Computed values

Formula & Space group & System & Theory & Remark & Maximum local spin moment [Bohr magnetons] & experimental value \\
\hline
Ti$_5$SiN$_8$ & I$\bar{4}$, #82 & neutral Ti-site vacancy (VTi) (site 1 of 2), 28 atoms per supercell & revPBE & - & 0.495 & - \\
beta-cesium chromium trichloride & - & - & r2SCAN meta-GGA & not the ground state & 3.405 & CsCrCl3 (phase not stated): ordered moment = 3.2 μB (for Cr, neutron diffraction) \\
Mg3ZnO4 & Pm-3m & neutral Zn vacancy, 32-atom cell & revTPSS & - & 0.134 & - \\
Al$_2$CS & P3m1, #156 & Sn substituting for Al (SnAl) (4-fold site), sublattice concentration 1/18 & PBE+D3 & - & 0.189 & - \\
AlGaLi$_2$O$_4$ & C222$_1$, #20 & Ti substituting for Al (TiAl), doped with 12.5% titanium & RPBE & - & 0.672 & - \\
Zn$_3$MgO$_4$ & - & slab cut parallel to the (010) plane, ~8 Å thick ({110} of the parent tetragonal lattice), outermost Zn replaced by Cu & DFT (PBE) & - & 0.231 & - \\
rhombohedral BiFeO3 & R3c & - & DFT (PBE) & - & 3.597 & ordered moment = 3.7 μB (perovskite, for Fe, neutron diffraction) \\
SrBaS$_2$O$_6$ & Pm, #6 & Bi substituting for S (BiS) (site 2 of 2), doped with 12.5% bismuth & PBE+D3(BJ) & - & 0.235 & - \\
SnCdF$_6$ & R$\bar{3}$, #148 & neutral antisite Cd on the Sn sublattice (CdSn), 32-atom supercell at +1.2% (0001) epitaxial strain & revPBE & - & 0.300 & - \\
vanadyl molybdate & P4/n, #85 & two-dimensional (2D) nanosheet, 1 monolayer & rVV10 & - & 0.554 & - \\
(0001) hexagonal gadolinia surface & - & 17.3 Å thick layer & r2SCAN meta-GGA & - & 6.750 & - \\
neodymium nitride & Fm$\bar{3}$m, #225 & - & DFT (PBE) & - & 2.828 & ordered moment = 2.69 μB (for Nd, powder neutron diffraction) \\
zincblende indium nitride & - & neutral In-site vacancy (VIn), 32 atoms per supercell & r2SCAN meta-GGA & doubtful & 0.493 & - \\
β-LuBO₃ & - & Zn on the B site, 16.7% Zn-doped & DFT (PBEsol) & - & 0.153 & - \\
NiMg$_3$K$_4$F$_{12}$ & Im$\bar{3}$m, #229 & - & r²SCAN0 & - & 1.824 & - \\
CeAgSb2 & P4/nmm & (100) surface, 8.7 Å film & DFT (PBEsol) & - & 0.793 & - \\
ReNa$_2$I$_6$ & - & two-dimensional (2D) nanosheet & r2SCAN meta-GGA & - & 2.516 & - \\
SnGeO$_4$ & Cmmm, #65 & neutral Sn-site vacancy (VSn), 24 atoms per supercell & DFT-LDA & - & 0.599 & - \\
GaSc5N6 & P-6m2 & neutral Sc vacancy (site 2 of 3), 36-atom cell & DFT (PBEsol) & - & 0.176 & - \\
GeCr$_2$SiSe$_6$ & - & two-dimensional (2D) nanosheet & DFT-LDA & - & 3.379 & - \\
YGdBr$_6$ & C2, #5 & two-dimensional (2D) nanosheet, layer count 2 & PBE+D3(BJ) & - & 6.765 & - \\
gadolinium monoxide & F$\bar{4}$3m, #216 & - & HSEsol & - & 7.015 & - \\
NiRb$_2$O$_2$ & I4/mmm, #139 & - & HSE06 hybrid DFT & - & 1.413 & - \\
ilmenite NiTiO3 & R-3 & - & r2SCAN meta-GGA & not the ground state & 1.627 & ordered moment = 2.25 μB (for Ni) \\
FeMgF$_4$ & - & slab cut parallel to the (100) plane, ~10 Å thick ({110} of the parent tetragonal lattice), outermost F replaced by H & revPBE & - & 3.733 & - \\
BaSrCuO3 & Pmmn & - & HSE06 hybrid DFT & doubtful & 0.686 & - \\
nickel(II) oxide & R$\bar{3}$m, #166 & - & r2SCAN meta-GGA & - & 1.556 & ordered moment = 2 μB (rhombohedral, for Ni, neutron diffraction) \\
Li2CoTiO4 & C2/m & (010) surface, 5.9 Å film & DFT (PBE) & doubtful & 2.415 & - \\
europium indium arsenide EuIn₂As₂ & P6₃/mmc & - & DFT (PBEsol) & - & 6.767 & - \\
tolbachite (copper(II) chloride) & - & two-dimensional (2D) nanosheet, layer count 3 & r²SCAN+D3(BJ) & - & 0.564 & - \\
silver chromium diselenide & R3m, #160 & - & r2SCAN meta-GGA & - & 3.157 & ordered moment = 2.55 μB (for Cr, powder neutron diffraction) \\
monoclinic HfO2 & P21/c & Ta substituting for Hf, 25% Ta & DFT (PBE) & doubtful & 0.542 & - \\